BaPbHf2O6 (P4/mmm) was studied in GW (G0W0 from PBE), where its calculated smallest direct gap equals 4.378 eV. monoclinic Ni$_{3}$RuSi$_{4}$ (Pm) was studied in GGA-PBE (remark: doubtful: it includes the strain energy of another functional's geometry), where its energy of formation equals -0.53 eV per atom. cubic Pt$_{6}$FeMn (Fm-3m) was studied in PET-OMat-S (machine-learned potential) (remark: not the ground state), where its lowest optical phonon at the zone centre (negative if imaginary) equals 60.16 cm⁻¹. A two-dimensional crystal of WTaS$_{4}$ (+3.6% biaxial strain in its plane) was studied in r²SCAN, where its density of states within about 0.2 eV of the Fermi level equals 0.312 states/eV per atom, its energy relative to the unstrained cell equals 41.22 meV/atom and its mean in-plane stress, positive in tension equals 5.576 N/m. Within vdW-DF-cx, rhombohedral ZnCdSe$_{2}$ (R3m) is found to have a volume of 25.4 Å³ per atom. Within HSE03, orthorhombic HfGe$_{2}$SiO$_{8}$ (Cmm2) is found to have a calculated smallest direct gap of 3.898 eV. orthorhombic B$_{3}$Al$_{2}$P$_{3}$As$_{2}$ (Imm2) was studied in PET-MAD-S 1.6 (machine-learned potential) (remark: without LO-TO splitting), where its top optical phonon equals 712 cm⁻¹. Within vdW-DF-C09, trigonal Al$_{2}$Zn$_{2}$S$_{5}$ (P-3m1) is found to have a calculated smallest direct gap of 0.825 eV. cubic Ag$_{6}$MgCl$_{8}$ (Fm-3m) (+1.6% biaxial strain in the (110) plane) was studied in GGA-PBE, where its calculated smallest direct gap equals 1.078 eV. Within GGA-PBE, tetragonal TlInTe2 (I4/mcm) (+4.5% shear strain between [100] and [001]) is found to have a mean electron mass of 0.18 electron masses. As measured, unstrained ZnSnO3 (R-3) has a band gap of 3.7 eV (powder, optical absorption). Within GGA-PBE, monoclinic zinc metastannate (C2/m) (+2.25% shear strain between [100] and [010]) is found to have a calculated smallest direct gap of 0.696 eV. As measured, PtBi (P63/mmc) has a volume of 22.13 Å³/atom (diffraction). cubic platinum monobismuthide (Pm-3m) was studied in optB88-vdW, where its volume equals 22.6 Å³ per atom. Within LDA, hexagonal silica (P6$_{2}$22) (remark: doubtful: it includes the strain energy of another functional's geometry) is found to have an energy relative to the Cm structure of -11.13 meV/atom. Within LDA, a two-dimensional crystal of BiSb$_{3}$Te$_{6}$ (remark: doubtful) is found to have a hole mass (harmonic mean over directions) of 0.472 m_e. monoclinic Zn$_{3}$MgO$_{4}$ (Pm) (+1.5% shear strain between [001] and [100]) was studied in CHGNet 0.3.0 (machine-learned potential), where its energy relative to the unstrained cell equals 0.289 meV/atom and its shear stress equals 0.487 GPa. α-tin (Fd-3m) was studied in GGA-PBE, where its density of states within about 0.2 eV of the Fermi level equals 0.082 states/eV per atom.